Computed values

Li₂TeS₃ (P2₁/c) by HSE06, with r²SCAN's spin-orbit correction => computed band gap Eg in the photovoltaic cell 1.59 eV; vs observed: band gap 1.95 eV (powder, diffuse reflectance)